Computed values

TiNi (P2<sub>1</sub>/m, monoclinic), (010) plane strained biaxially by -4.5%; PET-MAD-S 1.6 (machine-learned potential) (remark: without LO-TO splitting); highest optical phonon frequency at Γ 274 cm^-1
ZnGeN2 (R3m), +1.6% biaxial strain in the (0001) plane; PET-MAD-S 1.6 (machine-learned potential) (remark: without LO-TO splitting); highest optical phonon frequency at Γ 789 cm^-1; vs experiment: unstrained ZnGeN2 (Pna21): highest zone-centre phonon = 785.9 cm⁻¹ (single crystal, polarized micro-Raman)
Al<sub>10</sub>WNb (P312, trigonal); MACE-MPA-0 (machine-learned potential) (remark: without LO-TO splitting); highest optical phonon frequency at Γ 346 cm^-1
CaMoO6Sn (P312, trigonal); SevenNet-0 (machine-learned potential) (remark: without LO-TO splitting); highest optical phonon frequency at Γ 703 cm^-1
Ge<sub>3</sub>Si (P-4m2, tetragonal); DFT (PBE) (remark: without LO-TO splitting); highest optical phonon frequency at Γ 382 cm^-1
Ga2PAs (P3m1); r²SCAN+D4 (remark: without LO-TO splitting); highest optical phonon frequency at Γ 379 cm^-1
CsCl-type AgLi, +2% [110] uniaxial strain; PET-OMat-S (machine-learned potential) (remark: without LO-TO splitting); highest optical phonon frequency at Γ 312 cm^-1
gallium arsenide (GaAs), +2.25% shear deformation between [110] and [001]; Tersoff (force field) (remark: without LO-TO splitting); highest optical phonon frequency at Γ 350 cm^-1; vs experiment: unstrained GaAs (F-43m): highest zone-centre phonon = 268.2 cm⁻¹ (far-infrared ellipsometry)
trigonal Te (P3121), +2% biaxial strain in the (0001) plane, other dimensions held; CHGNet 0.3.0 (machine-learned potential) (remark: doubtful: it relaxed to a cell whose proportions differ from the given one's by over 8%; without LO-TO splitting); highest optical phonon frequency at Γ 125 cm^-1; vs experiment: unstrained Te (P3221): highest zone-centre phonon = 141 cm⁻¹ (Raman at room temperature)
In3GaSe4 (P3m1); PET-OMat-S+D3(BJ) (machine-learned potential) (remark: without LO-TO splitting); highest optical phonon frequency at Γ 253 cm^-1
MoSi2-type Al<sub>2</sub>Os; DFT (r2SCAN) (remark: without LO-TO splitting); highest optical phonon frequency at Γ 472 cm^-1
Al<sub>6</sub>N<sub>5</sub>P (Cm, monoclinic); SevenNet-0 (machine-learned potential) (remark: without LO-TO splitting); highest optical phonon frequency at Γ 703 cm^-1